InGaP2 (R3m), on the lattice of InGaAs2 / PET-OMAD-S (machine-learned potential) (remark: without LO-TO splitting) / top zone-centre optical mode 294 cm⁻¹ [lab value: unstrained InGaP2 (alloy, F-43m): highest zone-centre phonon 372 cm⁻¹ (infrared transmission)]
Mg3ZnO4 (R-3m), +0.5% uniaxial strain along [11-20] / MACE-MPA-0 (machine-learned potential) (remark: without LO-TO splitting) / top zone-centre optical mode 577 cm⁻¹
zinc-blende AlN, -1.6% isotropic strain within the (110) plane / PBE (remark: without LO-TO splitting) / top zone-centre optical mode 668 cm⁻¹ [lab value: AlN (F-43m): highest zone-centre phonon 646 cm⁻¹ (film, infrared spectroscopic ellipsometry)]
VC (Fm-3m), on the lattice of TiC / LDA (remark: without LO-TO splitting) / top zone-centre optical mode 446 cm⁻¹
AlGa$_4$P$_3$As$_2$ (R3m, no. 160) / PET-OMat-S (machine-learned potential) (remark: without LO-TO splitting) / top zone-centre optical mode 409 cm⁻¹
SiGe (R$\bar{3}$m, no. 166), -0.5% isotropic strain within the (11$\bar{2}$0) plane / MACE-MPA-0 (machine-learned potential) (remark: without LO-TO splitting) / top zone-centre optical mode 408 cm⁻¹ [lab value: Si0.5Ge0.5 (diamond-type random alloy, Fd-3m): highest zone-centre phonon 490 cm⁻¹ (film, 300 K, Raman scattering)]
In$_4$B$_3$P$_7$ (Cm, no. 8) / PET-OMat-S+D3(BJ) (machine-learned potential) (remark: without LO-TO splitting) / top zone-centre optical mode 704 cm⁻¹
Mg6SeTe5 (Cmmm), +0.8% biaxial strain in the (001) plane / PBEsol (remark: without LO-TO splitting) / top zone-centre optical mode 210 cm⁻¹
YNbO4 (P-4m2) / revPBE (remark: without LO-TO splitting) / top zone-centre optical mode 605 cm⁻¹ [lab value: YNbO4 (M fergusonite (monoclinic), C2/c): highest zone-centre phonon 832 cm⁻¹ (Raman-active modes only, Raman spectroscopy)]
Pb$_3$HfZr$_2$O$_9$ (Cmmm, no. 65) / SevenNet-l3i5 (machine-learned potential) (remark: without LO-TO splitting) / top zone-centre optical mode 757 cm⁻¹
Pb$_2$RuGeO$_6$ (I4/m, no. 87) / SevenNet-0 (machine-learned potential) (remark: without LO-TO splitting) / top zone-centre optical mode 683 cm⁻¹
InGa$_5$As$_6$ (P3m1, no. 156) / PBEsol (remark: without LO-TO splitting) / top zone-centre optical mode 269 cm⁻¹